Computed values

r2SCAN+rVV10 gives NpBi (Fm-3m) a site moments (Np) of 3.84 μB and a site moments (Bi) of -0.11 μB. When NpBi (Fm-3m) is measured, the ordered moment is 2.48 μB (for Np, neutron diffraction).

r2SCAN+rVV10 gives Ba2H2Se (No. 164) a formation energy of -1.31 eV per atom.

r2SCAN+rVV10 predicts that Tb10B2Br15 (No. 2) has an elastic constant (C45) of 2.5 GPa, an elastic constant (C46) of 1.4 GPa and an elastic constant (C56) of 2.4 GPa.

DFT-r2SCAN predicts that ZnZr2Sc3 (No. 123) has a states at the Fermi level per eV per atom of its element (Sc 3d) of 0.66, a states at the Fermi level per eV per atom of its element (Zr 4d) of 0.89 and a states at the Fermi level per eV per atom of its element (Zn 3d) of 0.010.

DFT-HSE06 predicts that SnAl2Ga4 (No. 2) has a theoretical band gap of 0.00 eV.

r2SCAN+rVV10 shifted to the HSE06 gap gives C17H15N2O2 (No. 9) a refractive index at long wavelengths of 1.91, an electronic permittivity of 3.63, a refractive index at 589 nm of 2.02, a birefringence at long wavelengths of 0.529, a birefringence at 589 nm of 0.701 and an onset of direct absorption at 1 per μm of 3.09 eV.

r2SCAN+rVV10 shifted to the HSE06 gap predicts that ErCeK2Se4 (No. 10) (remark: 4f levels left out) has an onset of direct absorption at 1 per μm of 2.93 eV, a theoretical onset above band gap of 0.15 eV, an onset of direct absorption at 10 per μm of 4.94 eV, a direct absorption at 589 nm of 0.00 per μm and an efficiency of an ideal solar cell 0.5 μm thick by direct absorption of 3.6 %.

DFT-r2SCAN predicts that Ir4La2Ge3Sb (No. 115) has a theoretical band gap with spin-orbit coupling of 0.00 eV.

DFT-r2SCAN predicts that ZrHf4Sc3N8 (No. 166) has a shear modulus of 184 GPa, a Young's modulus of 444 GPa, a Poisson ratio of 0.20, a density of 9.45 g/cm³, a hydrostatic bulk modulus of 251 GPa and a universal anisotropy index of 0.05.

DFT-r2SCAN predicts that PaCdLiS4 (No. 74) has an electron effective mass of 7.90 electron masses.

r2SCAN+U predicts that VK2F6 (No. 12) has a quadrupole coupling size (V) of 14.7 MHz and a highest NQR line (V) of 3.14 MHz.

r2SCAN+rVV10 gives RuAuTe4 (No. 10) an interband ε2 (3 eV) of 16 and an interband ε2 (5 eV) of 6.0.

DFT-r2SCAN predicts that PdSc3S (No. 63) has an elastic constant (C44) of 33.3 GPa, an elastic constant (C55) of 41.3 GPa and an elastic constant (C66) of 63.6 GPa.

DFT-r2SCAN predicts that Al4CuSc5 (No. 123) (remark: metallic, and in good metals electrons carry most of the heat) has a bulk over shear modulus of 1.81, a longitudinal sound speed of 6.40 km/s, a transverse sound speed of 3.61 km/s, a mean sound speed of 4.02 km/s, a Debye temperature of 449 K and a minimum lattice thermal conductivity of 1.1 W/(m K).

r2SCAN+rVV10 predicts that GaTeBr (No. 36) has a formation energy of -0.67 eV per atom.

DFT-HSE06 predicts that YbFr3F6 (No. 166) has a theoretical least direct gap of 6.63 eV.